{"formula": "monoclinic NaFeCr4S8", "sg": "Cm, #8", "case": "start: HSE06", "xc": "G0W0 from HSE06", "QP energy gap Eg from HSE06-based G0W0 [eV]": 1.35, "G0W0/HSE06 lowest spin-allowed direct bandgap [eV]": 1.37, "CBM spin splitting ΔE_CBM (G₀W₀/HSE06) [eV]": 1.41, "splitting between majority- and minority-spin valence band edges in HSE06-based G0W0 [eV]": 0.15}
{"formula": "cubic NiSi2", "sg": "Fm-3m, #225", "xc": "DFT (r2SCAN)", "occupied Ni d-band center [eV]": -4.00}
{"formula": "tetragonal Ti3Nb2Mn5", "sg": "I4/m, #87", "xc": "DFT (r2SCAN)", "max. atomic moment [Bohr magnetons]": 1.08, "saturation magnetic polarisation Js [T]": 0.17, "magnitude of the spin polarisation P at the Fermi energy [%]": 65}
{"formula": "orthorhombic ZrTiCr2As2", "sg": "Pmc2_1, #26", "xc": "DFT (r2SCAN)", "G-modulus [GPa]": 82, "Young's modulus E [GPa]": 202}
{"formula": "orthorhombic Cr3S4", "sg": "Cmcm, #63", "xc": "DFT (r2SCAN)", "V/N [Å³ per atom]": 16.7, "measured": "Cr3S4 (C2/m): volume 15.71 Å³/atom (diffraction)"}
{"formula": "orthorhombic NdCrO3", "xc": "DFT (r2SCAN)", "remark": "4f moments left out", "max. atomic moment [Bohr magnetons]": 2.34, "saturation magnetic polarisation Js [T]": 0.00, "energy of the lowest non-ferromagnetic order relative to the ferromagnetic state [meV per magnetic atom]": -59, "measured": "ordered moment 2.55 μB (for Cr, 4.2 K)"}
{"formula": "FeTaO4", "sg": "P2/c", "xc": "r2SCAN+U+rVV10", "V/N [Å³ per atom]": 10.9}
{"formula": "monoclinic TaCN3", "sg": "P2/m, #10", "xc": "r2SCAN+rVV10", "calculated bandgap energy [eV]": 0.00}
{"formula": "monoclinic BiSnF5", "sg": "C2/m, #12", "xc": "r2SCAN+rVV10", "total magnetic moment per atom [μB/atom]": 0.00}
{"formula": "cubic NaZnIn3Bi4", "sg": "P-43m, #215", "xc": "r2SCAN+rVV10", "calculated density [g/cm^3]": 7.03, "energy above the convex hull of competing phases [meV/atom]": 15, "cohesive energy (E_coh) [eV per atom]": 2.43, "Fermi-level density of states [per eV per atom]": 0.01}
{"formula": "hexagonal Tl2Te", "sg": "P6_3/mmc, #194", "xc": "r2SCAN+rVV10", "V/N [Å³ per atom]": 32.6, "measured": "Tl2Te (C2/c): volume 32.68 Å³/atom (293 K, diffraction)"}
{"formula": "AuCrS2", "sg": "P63/mmc", "xc": "hybrid DFT (HSE06)", "formation enthalpy [eV per atom]": -0.76}
{"formula": "monoclinic Ag2IrGa", "sg": "P2/m, #10", "xc": "DFT (r2SCAN)", "total magnetic moment per atom [μB/atom]": 0.00}
{"formula": "Co4Be3Ga2", "sg": "P4/mmm", "xc": "DFT (r2SCAN)", "formation enthalpy [eV per atom]": -0.15}
{"formula": "orthorhombic BaTi2O4", "sg": "Pnma, #62", "xc": "r2SCAN+U", "formation enthalpy [eV per atom]": -3.09}
{"formula": "trigonal La3RhSe2", "sg": "P-3m1, #164", "xc": "DFT (r2SCAN)", "total magnetic moment per atom [μB/atom]": 0.00}
{"formula": "monoclinic SrCa2In2N4", "sg": "C2/m, #12", "xc": "DFT (r2SCAN)", "max. atomic moment [Bohr magnetons]": 0.22, "saturation magnetic polarisation Js [T]": 0.00, "magnitude of the spin polarisation P at the Fermi energy [%]": 0.00, "energy of the lowest non-ferromagnetic order relative to the ferromagnetic state [meV per magnetic atom]": -23}
{"formula": "cubic Y3HfPt4PbBi3", "sg": "P-43m, #215", "case": "temperature: 300", "xc": "a constant relaxation time in r2SCAN with spin-orbit coupling", "thermopower of the undoped material at 300 K [μV/K]": 3}
{"formula": "Heusler Co2TiGe", "xc": "DFT (r2SCAN)", "formation enthalpy [eV per atom]": -0.50, "measured": "formation enthalpy -237.2 kJ/mol (powder, 298 K, high-temperature direct synthesis calorimetry)"}
{"formula": "hexagonal Hf6FeTe2", "sg": "P-62m, #189", "xc": "DFT (r2SCAN)", "K0 [GPa]": 128}
{"formula": "orthorhombic TiSi2O5", "sg": "Immm, #71", "xc": "r2SCAN+U", "max. atomic moment [Bohr magnetons]": 0.88, "saturation magnetic polarisation Js [T]": 0.00, "energy of the lowest non-ferromagnetic order relative to the ferromagnetic state [meV per magnetic atom]": -157}
{"formula": "CuSnO3", "sg": "Ibca", "xc": "r2SCAN+U", "V/N [Å³ per atom]": 11.6}
{"formula": "monoclinic La2YGaO6", "sg": "P2_1/c, #14", "xc": "DFT (r2SCAN)", "formation enthalpy [eV per atom]": -3.33}
{"formula": "Fe3Al", "sg": "Pm-3n", "case": "(110) surface", "xc": "DFT (r2SCAN)", "surface energy γ [J/m2]": 2.24}
{"formula": "monoclinic Zr5W6B6", "sg": "P2_1/m, #11", "case": "spin polarisation off", "xc": "DFT (r2SCAN)", "calculated density [g/cm^3]": 11.62, "cohesive energy (E_coh) [eV per atom]": 7.18, "Fermi-level density of states [per eV per atom]": 0.305}
{"formula": "La3Rh2Sb3", "sg": "R-3m", "case": "(01-18) surface", "xc": "DFT (r2SCAN)", "surface energy γ [J/m2]": 0.74}
{"formula": "orthorhombic MgMn4Ge3", "sg": "Cmmm, #65", "xc": "DFT (r2SCAN)", "formation enthalpy [eV per atom]": -0.08}
{"formula": "Cr3Mn2", "sg": "I4/mmm", "case": "(101) surface", "xc": "r2SCAN+rVV10", "work function Φ [eV]": 3.98}
{"formula": "hexagonal Ag2AlSn3Ge3", "sg": "P6_3/mmc, #194", "xc": "DFT (r2SCAN)", "total magnetic moment per atom [μB/atom]": 0.00}
{"formula": "monoclinic Mo5NiP2", "sg": "C2, #5", "xc": "r2SCAN+rVV10", "formation enthalpy [eV per atom]": -0.36}
{"formula": "tetragonal KLiMn5Cu2As5", "sg": "P4/nmm, #129", "xc": "DFT (r2SCAN)", "formation enthalpy [eV per atom]": -0.47}
{"formula": "trigonal WSeF2", "sg": "P3, #143", "xc": "r2SCAN+U+rVV10", "V/N [Å³ per atom]": 17.6}